Calculated properties

crystal & space group & system & method & remark & result & observed \\
\hline
LiBaAlF6 & P-31c & - & r2SCAN & - & E$_{f}$ -3.85 eV/atom & - \\
glaserite-type rubidium lutetium double phosphate & - & - & r2SCAN & - & V/N 16.0 Å^3/atom & - \\
KSb$_{2}$ & No. 12 & start: r²SCAN & G0W0@r2SCAN & - & G0W0-corrected r2SCAN minimum direct band gap 1.11 eV; G₀W₀/r²SCAN gap difference E$_{g}$(direct) − E$_{g}$(fundamental) 0.33 eV & - \\
B$_{2}$SeS$_{2}$ & No. 11 & - & r2SCAN+rVV10 & - & calculated minimum vertical gap between the valence and conduction bands 2.01 eV & - \\
Li$_{2}$CdGeS$_{4}$ & No. 31 & - & r2SCAN & - & density ρ 3.18 g/cm^3; ΔE vs. competing phases -11 meV atom⁻¹; cohesive energy per atom 3.49 eV/atom & - \\
KTiTaO5 & P21/m & - & r2SCAN & - & G-modulus 26.1 GPa; modulus of elasticity 70 GPa & - \\
CaEu2H6 & P-6 & - & r2SCAN & - & E$_{f}$ -0.67 eV/atom & - \\
Be$_{2}$(BO$_{3}$)F & No. 167 & - & r2SCAN & - & density ρ 2.24 g/cm^3; ΔE vs. competing phases -73 meV atom⁻¹; cohesive energy per atom 6.32 eV/atom & - \\
La2ZnTiO6 & I4/m & - & HSE06 & - & calculated energy band gap 4.61 eV & La2ZnTiO6 (P21/c): band gap = 3.9 eV (powder, diffuse reflectance) \\
Li$_{4}$MgS$_{3}$ & No. 215 & - & HSE06 & - & calculated energy band gap 1.80 eV & - \\
TaVCo$_{2}$ & No. 225 & - & r2SCAN & - & density ρ 10.88 g/cm^3; ΔE vs. competing phases -12 meV atom⁻¹; cohesive energy per atom 5.71 eV/atom; DOS(E$_{F}$) 0.49 per eV per atom & - \\
Hg (quicksilver) & No. 140 & - & r2SCAN & - & density ρ 11.46 g/cm^3; ΔE vs. competing phases 17 meV atom⁻¹; cohesive energy per atom 0.45 eV/atom & Hg (solid, R-3m): density = 14.2 g/cm³ (solid, below melting point), cohesive energy = 68 kJ/mol \\
Na$_{2}$Hg$_{3}$O$_{4}$ & No. 12 & - & r2SCAN & - & V/N 16.8 Å^3/atom & - \\
NiCrSbO$_{6}$ & No. 102 & - & r2SCAN & - & density ρ 6.00 g/cm^3; ΔE vs. competing phases 100 meV atom⁻¹; cohesive energy per atom 4.66 eV/atom; DOS(E$_{F}$) 0.17 per eV per atom & - \\
Ra2FeMoO6 & R-3m & - & r2SCAN & the magnetic order is undecided & total magnetic moment per atom 0.40 μ_B/atom & - \\
thiospinel manganese thiochromite & - & - & PBE & - & E$_{f}$ -0.72 eV/atom & - \\
tetragonal diruthenium trisilicide & - & - & r2SCAN & - & V/N 13.7 Å^3/atom & volume = 13.47 Å³/atom (diffraction) \\
La$_{2}$Be$_{2}$O$_{4}$Te & No. 21 & - & PBE & - & E$_{f}$ -2.63 eV/atom & - \\
CsLuGeO$_{4}$ & No. 62 & - & HSEsol & - & calculated energy band gap 5.12 eV & - \\
Mo$_{6}$ReMn & No. 139 & - & r2SCAN & - & density ρ 11.11 g/cm^3; cohesive energy per atom 5.53 eV/atom; DOS(E$_{F}$) 0.61 per eV per atom & - \\
CrBr$_{2}$ (chromous bromide) & No. 58 & - & r2SCAN+U+rVV10 & - & V/N 26.8 Å^3/atom & - \\
K$_{2}$CaBeF$_{6}$ & No. 225 & - & r2SCAN+rVV10 & - & E$_{f}$ -3.50 eV/atom & - \\
Pb3OF4 & C2 & - & PBE & - & V/N 20.7 Å^3/atom & - \\
SrBeB$_{2}$C & No. 62 & - & r2SCAN & - & total magnetic moment per atom 0.00 μ_B/atom & - \\
LiCrO2 & I41/amd & - & r2SCAN+U & - & calculated minimum vertical gap between the valence and conduction bands 2.91 eV & - \\
CoTa4Te4 & P4/m & - & r2SCAN+rVV10 & - & E$_{f}$ -0.39 eV/atom & - \\
Co$_{5}$Ru$_{3}$P$_{4}$ & No. 6 & - & r2SCAN & - & E$_{f}$ -0.47 eV/atom & - \\
Ruddlesden-Popper Ba2PbO4 & I4/mmm & gap: HSE06, wavelength: 589, thickness: 500 & r2SCAN with independent particles and HSE06's gap, where absorption reaches 1 per μm & by direct transitions alone, 0.70 eV above the indirect gap & absorption onset (α = 1 μm⁻¹) 3.13 eV & - \\
Ag$_{2}$BaSiSe$_{4}$ & No. 121 & - & HSE06 & - & calculated energy band gap 1.24 eV & band gap = 1.83 eV (tetragonal) \\
RbLuMg$_{3}$Se$_{5}$ & No. 186 & - & r2SCAN & - & E$_{f}$ -1.64 eV/atom & - \\
ilmenite-type LiAsO3 & R-3 & - & r2SCAN & - & partial charge on oxygen from Bader analysis -1.26 e & - \\
SrAgBi & P63mc & - & r2SCAN & - & G-modulus 24 GPa; modulus of elasticity 60 GPa & - \\